{"formula": "InCu", "case": "film with its surfaces parallel to the (10-10) planes, thickness ≈ 11 Å, Au substituted for the outermost In", "xc": "r2SCAN", "calculated band gap [eV]": 0.00}
{"formula": "In5P2Sb3", "sg": "Imm2", "xc": "HSE12s", "calculated band gap [eV]": 0.35}
{"formula": "Sc5CoNi4", "sg": "P4/mmm", "case": "(110) surface, 8.8 Å film", "xc": "HSE06", "calculated band gap [eV]": 0.00}
{"formula": "RhScSi3", "sg": "Cmmm, orthorhombic", "case": "(100) slab, 3.9 Å thick layer", "xc": "HSE06", "calculated band gap [eV]": 0.00}
{"formula": "Hf2Bi3Sb3", "sg": "Cm", "xc": "LDA", "calculated band gap [eV]": 0.00}
{"formula": "rutile TiO2", "sg": "P42/mnm", "experiment": "band gap = 3.0 eV (rutile)", "xc": "HSE06", "calculated band gap [eV]": 3.38}
{"formula": "TiRh2", "sg": "Pnma", "case": "(100) surface, 10.5 Å film", "xc": "r²SCAN-L", "calculated band gap [eV]": 0.00}
{"formula": "rock-salt BaTe", "sg": "Fm-3m", "xc": "HSEsol+SOC", "calculated band gap [eV]": 1.86}
{"formula": "W2ZrO8", "sg": "P-3m1, trigonal", "case": "two-dimensional crystal, 2 monolayers", "experiment": "bulk W2ZrO8 (P213): band gap = 4.0 eV (powder)", "xc": "HSE12s+SOC", "calculated band gap [eV]": 5.05}
{"formula": "B2 AlRu", "sg": "Pm-3m, cubic", "experiment": "band gap = 0 eV (metallic, no gap)", "xc": "HSE06", "calculated band gap [eV]": 0.00}
{"formula": "Sc4Y2P2As3Sb", "sg": "Cm, monoclinic", "xc": "r²SCAN-L", "calculated band gap [eV]": 0.00}
{"formula": "MoNi3", "sg": "Pmmn", "case": "(001) surface, 4.4 Å film", "xc": "AM05", "calculated band gap [eV]": 0.00}
{"formula": "SnZnO3", "sg": "Pnc2, orthorhombic", "case": "(010) slab, 7.8 Å thick layer", "experiment": "SnZnO3 (phase not stated): band gap = 3.5 eV (1e+20 carriers per cm³)", "xc": "r2SCAN", "calculated band gap [eV]": 1.47}
{"formula": "VZr3Te8", "sg": "R-3m, rhombohedral", "case": "two-dimensional crystal, 2 monolayers", "xc": "HSE06+D3(BJ)", "calculated band gap [eV]": 0.00}
{"formula": "MoV", "sg": "Pmmn, orthorhombic", "case": "(010) slab, 13.0 Å thick layer", "xc": "HISS", "calculated band gap [eV]": 0.00}
{"formula": "Ag6Al", "sg": "C2/m", "case": "(001) surface, 18.8 Å film", "xc": "PBEsol", "calculated band gap [eV]": 0.00}